Computed values

At the r²SCAN level, a (001) slab of tetragonal Mn-Co-Al compound Mn4CoAl5 in P4/mmm (top layer Al, then Mn, Al and Co and, on the other side, top layer Mn, then Al, Mn, Al, Mn, Al and Co) shows a mean surface energy of 1.94 J/m² and a mean tensile surface stress averaged over directions of 0.4 N/m.
According to HSE06, a (10-17) slab of rhombohedral ordered MgSe0.5S0.5 in R-3m (top layer half a layer of Se, then Mg, from the bulk band edges) has an ionization potential of 5.96 eV.
At the HSE06 level, aluminum on the yttrium site in bixbyite Y2O3 shows a transition level above valence band (+2/+1) of 0.62 eV, a transition level below conduction band (+2/+1) of 5.04 eV, a transition level above valence band (+1/0) of 0.87 eV, a transition level below conduction band (+1/0) of 4.79 eV, a transition level above valence band (0/-1) of 5.31 eV and a transition level below conduction band (0/-1) of 0.35 eV.
At the r²SCAN level, the (11-1) surface of Cu2ZnSiSe3S in Cm (ending in Cu over Se and, on the other side, ending in Se over Si) shows a mean surface energy of 0.58 J/m² and a mean tensile surface stress averaged over directions of 0.5 N/m.
At the r²SCAN level, the (100) surface of CsSbClF3 in I-42m (ending in 2 F over Sb2Cl, half a plane of F, half a plane of F and Cs4Cl2) shows an outer atoms move out from slab middle (F) of -0.06 Å.
According to r²SCAN, the Ni–Si antisite pair in tetragonal scandium nickel silicide ScNi2Si2 in I4/mmm (charge: 0) has an energy to exchange two nearby atoms of 1.92 eV.
At the r²SCAN level, a neutral oxygen vacancy in triclinic WO3 (under O-rich conditions, 2i site with fractional coordinates 0.28, 0.49, 0.99) shows a unrelaxed formation energy of 6.26 eV and a change of net moment of 0.0 μB.
At the r²SCAN+rVV10 with HSE06 band edges level, monoclinic C20H4F10O6 in P21/c (remark: only lower bounds) shows a p type limit above valence band of 0.90 eV and a n type limit below conduction band of 2.45 eV.
According to r²SCAN, the (100) surface of LaCu13 in Fm-3c (ending in 2 Cu over 2 Cu and 5 Cu) has a work function of 4.31 eV.
According to PBE0, the lanthanum-lanthanum pair (La_Ca–La_Ca) in fluorite CaF2 (remark: the host may rearrange around La_Ca–La_Ca(-1); the host may rearrange around La_Ca(-1)) has a binding energy (positive if they attract) (La_Ca(-1) + La_Ca(0) → La_Ca–La_Ca(-1)) of 1.24 eV.
At the HSE06 level, a (001) slab of orthorhombic CaN2H14B2 in Pbcn (top layer H, then H and N, from the bulk band edges) shows an electron affinity of -0.22 eV.
According to r²SCAN+U, a (110) slab of monoclinic calcium titanium fluoride CaTiF5 in C2/c (top layer F, then F and F and, on the other side, top layer F, then F and Ca) has a mean surface energy of 0.74 J/m², a filled surface states above valence top of 0.61 eV and a mean tensile surface stress averaged over directions of 0.2 N/m.
At the r²SCAN with HSE06 band edges level, bromine on the sulfur site in monoclinic copper platinum sulfide CuPt2S4 in P2/m (lattice site 2m, reduced coordinates (0.25, 0, 0.76)) shows a transition level above valence band (+1/0) of 0.87 eV and a transition level below conduction band (+1/0) of 0.03 eV.
At the r²SCAN level, a (112) slab of tetragonal U-Pb compound UPb in I41/amd (top layer UPb, then UPb) shows a work function of 3.68 eV.
At the r²SCAN+rVV10 level, a neutral sulfur vacancy in 4H-SnS2 (2a site (0, 0, 0.12), S-rich conditions) shows a defect formation energy of 2.21 eV.
According to r²SCAN with HSE06 band edges, boron on the silicon site in monoclinic Al2CaSiO6 in Cc (growth conditions most conducive to defect formation) has a formation energy with Fermi level in mid gap of -0.31 eV.
At the DD-RSH-CAM level, magnesium on the molybdenum site in orthorhombic magnesium molybdenum nitride Mg3MoN4 in Pmn21 shows a transition level above valence band (+3/+2) of 1.50 eV, a transition level below conduction band (+3/+2) of 3.61 eV, a transition level above valence band (+2/+1) of 2.17 eV, a transition level below conduction band (+2/+1) of 2.94 eV, a transition level above valence band (-1/-3) of 3.31 eV and a transition level below conduction band (-1/-3) of 1.80 eV.
At the r²SCAN level, the carbon-vacancy pair (C_N–V_Al) in wurtzite AlN in P63mc (remark: C_N–v_Al(-4) may not be converged; C_N–v_Al can rearrange into a lower defect) shows a transition level above valence band (-3/-4) of 4.20 eV.
According to r²SCAN with HSE06 band edges, magnesium on the scandium site in orthorhombic potassium scandium fluoride KSc2F7 in Cmmm (remark: further charges may be stable) has a transition level above valence band (0/-1) of 3.10 eV and a transition level below conduction band (0/-1) of 5.24 eV.
According to HSE06, a (0001) slab of rhombohedral rubidium lead chromium oxide Rb2PbCr2O8 in R-3m (top layer Rb, then 3 O, from the bulk band edges) has an electron affinity of 1.57 eV.
According to r²SCAN+rVV10, a (102) slab of chalcopyrite InAgSe2 in I-42d (top layer InAgSe2, then InAgSe2) has a surface energy of 0.50 J/m².
At the r²SCAN+U level, a random solid solution of YCr0.75V0.25O3 in Pnma shows a volume of 11.0 Å³ per atom.
At the r²SCAN+rVV10 with HSE06 band edges level, a hydrogen interstitial defect in stannite SnCdAg2S4 (growth conditions most conducive to defect formation) shows a formation energy with Fermi level at valence band top (charge +1) of 0.38 eV and a formation energy with Fermi level at valence band top (charge -1) of 2.71 eV.
According to r²SCAN, a (111) slab of rock-salt ZrN (top layer half a layer of Zr, then N) has a surface energy of 2.91 J/m².
According to r²SCAN, an excess electron self-trapped as a small polaron in hexagonal WSi2 (remark: no self-trapped carrier was found) has a trapping energy of 0.00 eV.
According to r²SCAN, a (331) slab of orthorhombic bismuth aluminum oxide BiAlO4 in Cmmm (top layer O, then BiAlO2) has a surface energy of 0.96 J/m².
According to r²SCAN, the sulfur-nickel pair (S_Si–Ni_i) in diamond cubic Si in Fd-3m (remark: S_Si–Ni_i(-1) has rearranged away from the named sites) has a transition level above valence band (0/-1) of 0.66 eV.
According to r²SCAN+rVV10 with HSE06 band edges, chlorine on the selenium site in monoclinic TeSe5 in C2 (Wyckoff 4c, x = 0.11, y = 0.62, z = 0.82) has a transition level above valence band (+1/0) of 0.59 eV, a transition level below conduction band (+1/0) of 0.79 eV, a transition level above valence band (0/-1) of 0.92 eV and a transition level below conduction band (0/-1) of 0.46 eV.
At the r²SCAN with HSE06 band edges level, tin on the gallium site in orthorhombic Ru-Ga compound RuGa2 in Fddd (growth conditions most conducive to defect formation) shows a formation energy with Fermi level in mid gap of 1.07 eV.
At the HSE06 level, a (210) slab of cubic perovskite TiSrO3 (top layer half a layer of SrO, then TiO2, from the bulk band edges) shows an ionization potential of 6.57 eV. When TiSrO3 (cubic perovskite, Pm-3m) is measured, the ionisation energy is 7.5 eV ((001) face, photoelectron spectroscopy).
According to DD-RSH-CAM, a holmium vacancy in monoclinic Ho2Si4CN6 in P21/c (4e Wyckoff site, (x, y, z) = (0.17, 0.07, 0.91)) (remark: further charges may be stable; 4f levels left out) has a transition level above valence band (+2/-2) of 1.04 eV, a transition level below conduction band (+2/-2) of 3.97 eV, a transition level above valence band (-2/-3) of 2.02 eV and a transition level below conduction band (-2/-3) of 2.99 eV.
According to r²SCAN, a neutral lanthanum vacancy in tetragonal AgMnLa2As2O2 in P-4m2 (under lanthanum-rich conditions) has a defect formation energy of 8.15 eV.